Q: What does optB88-vdW give for a 2D sheet of 1T'-WTe2 (space group #11) (1-layer-thick film)?
A: The workfunction is 4.55 eV.
Measurements on WTe2 (Pmn21) find a work function of 4.9 eV ((001) face, laser ARPES).